Simulation summary

r2SCAN+rVV10 run on Ta6PdAl (#200) finished: computed energy band gap = 0.00 eV
HSE06 run on Zn2Mo3O8 (P213) finished: computed energy band gap = 2.24 eV; vs experiment: Zn2Mo3O8 (polar hexagonal A2Mo3O8 (kamiokite type), P63mc): band gap 1.75 eV (single crystal, optical transmittance)
HSE06 run on LiCu2TaTe4 (#111) finished: computed energy band gap = 1.73 eV
r2SCAN+D4 run on titanium oxydichloride (#71) finished: computed energy band gap = 1.88 eV